Task: estimate the DFT-PBEsol result for TaPd2 (Immm) (remark: without LO-TO splitting).
Answer: highest zone-center phonon frequency 208 cm⁻¹

Q: What does optB88-vdW give for Li2CuP (P6_3/mmc, hexagonal)?
A: The volume is 13.7 Å³ per atom.
In experiments on it, the volume is 13.67 Å³/atom (150 K, diffraction).

Q: What does DFT-PBEsol give for HfCl2 (Fm-3m, cubic)?
A: The density of states within about 0.2 eV of the Fermi level is 1.260 states/eV per atom, the mean Fermi velocity is 2.069 10⁵ m/s, the Drude plasma energy (mean over directions) is 3.059 eV and the resistivity times mean free path, ρλ (mean over directions) is 12.35 10⁻¹⁶ Ω m².

Task: estimate the DFT-PBEsol result for GaBP2 (P3m1) (+1.2% biaxial strain in the (0001) plane).
Answer: volume 15.9 Å³ per atom

Task: estimate the DFT-r2SCAN result for vacancy-ordered double perovskite Rb2PtCl6 (Fm-3m).
Answer: volume 27.5 Å³ per atom
Experiment gives it a volume of 26.82 Å³/atom (diffraction).

Task: estimate the DFT-PBE result for Al2PAs (P-4m2).
Answer: volume 22.2 Å³ per atom

Task: estimate the PBE0@PBE result for ordered Ga0.5Al0.5N (P4/mmm, tetragonal) (-0.75% strain applied along the [110] axis).
Answer: calculated smallest direct gap 4.186 eV

Q: What does DFT-PBE give for IrCu (P4/mmm, tetragonal)?
A: The volume is 13.4 Å³ per atom.